Calculated properties

We ran r2SCAN+rVV10 on SrCuScSe3 (Cmcm) and found that its bulk modulus B0 is 60 GPa.

When Er1 Fe2 Si2 (I4/mmm) (NM calculation) is calculated with PBE, the bulk modulus B0 is 148 GPa.

We ran r2SCAN on MnCuGe (F-43m) and found that its bulk modulus B0 is 103 GPa.

When Ge1 Ni2 P1 Sr1 (P4/nmm) is calculated with r2SCAN, the bulk modulus B0 is 66 GPa.

When Au4In3Sn5 (P-4m2) is calculated with r2SCAN, the bulk modulus B0 is 72 GPa.

We ran r2SCAN on Sr2ScTaO6 (P21/c) and found that its bulk modulus B0 is 165 GPa.

When Bi1 Pa1 Sb1 (P4/nmm) is calculated with r2SCAN+rVV10, the bulk modulus B0 is 85 GPa.

When Gd1 H3 Rh2 (R-3m) is calculated with r2SCAN, the bulk modulus B0 is 131 GPa.

When Mn4 Sb1 V3 (Im-3m) is calculated with r2SCAN, the bulk modulus B0 is 98 GPa.

We ran r2SCAN on B2 Li1 (P6/mmm) and found that its bulk modulus B0 is 105 GPa.

When K4Hg2I3Br5 (P1) is calculated with r2SCAN+rVV10, the bulk modulus B0 is 12 GPa.

We ran r2SCAN on Ag2 As2 Ba1 (I4/mmm) and found that its bulk modulus B0 is 64 GPa.

When Fe2 Pd1 Rh1 (I4/mmm) is calculated with r2SCAN, the bulk modulus B0 is 191 GPa.

Experimentally, KBe2(BO3)F2 (R32) has a bulk modulus of 32 GPa (synchrotron powder XRD to 9.7 GPa). We ran r2SCAN+rVV10 on KBe2(BO3)F2 (R32) and found that its bulk modulus B0 is 55 GPa.

When D019 MoCo3 is calculated with r2SCAN, the bulk modulus B0 is 231 GPa.

When ScNbBO (Pmmn) is calculated with PBE, the bulk modulus B0 is 207 GPa.

When In4 Pt4 Y3 (Immm) is calculated with PBE, the bulk modulus B0 is 100 GPa.

As measured, MoAlB (Cmcm) has a bulk modulus of 232.9 GPa (layered orthorhombic MoAlB, ceramic, 300 K, resonant ultrasound spectroscopy). We ran PBE on MoAlB MAB phase and found that its bulk modulus B0 is 211 GPa.

When Au1 Hg1 I3 (Cc) (NM calculation) is calculated with r2SCAN+rVV10, the bulk modulus B0 is 12 GPa.

When Ga4 Ir4 Y3 (Immm) is calculated with r2SCAN, the bulk modulus B0 is 136 GPa.

When O6 Sr1 V2 (Cmc2_1) (NM calculation) is calculated with r2SCAN+rVV10, the bulk modulus B0 is 48 GPa.

As measured, B6 Ce1 (Pm-3m) has a bulk modulus of 166 GPa (simple cubic hexaboride, 300 K, x-ray diffraction under pressure). When B6 Ce1 (Pm-3m) is calculated with PBE, the bulk modulus B0 is 169 GPa.

When ZrTi2O3 (P-62m) is calculated with PBE, the bulk modulus B0 is 201 GPa.

When inverse Heusler Fe2NiSi is calculated with r2SCAN, the bulk modulus B0 is 211 GPa.

We ran PBE on B1 Ir3 Tm1 (Pm-3m) and found that its bulk modulus B0 is 227 GPa.

When Bi1 Sb3 Te6 (alloy, R-3m) is measured, the bulk modulus is 39 GPa (ultrasonic pulse-echo). When Bi1 Sb3 Te6 (R3m) is calculated with r2SCAN+rVV10, the bulk modulus B0 is 31 GPa.

When Be9 Ni1 (R-3m) is calculated with r2SCAN, the bulk modulus B0 is 138 GPa.

When B4 Ir1 W1 (P-6m2) is calculated with r2SCAN, the bulk modulus B0 is 316 GPa.

We ran r2SCAN+rVV10 on Ca2 H2 O3 (P-3m1) and found that its bulk modulus B0 is 49 GPa.

Measurements on LaAl2 (Fd-3m) find a bulk modulus of 69 GPa. When cubic Laves phase LaAl2 (Fd-3m) is calculated with r2SCAN, the bulk modulus B0 is 70 GPa.

We ran r2SCAN on Ac1 O4 Ta1 (I4_1/a) and found that its bulk modulus B0 is 111 GPa.

We ran r2SCAN on Ge1 Li2 O6 Te1 (P-31c) and found that its bulk modulus B0 is 90 GPa.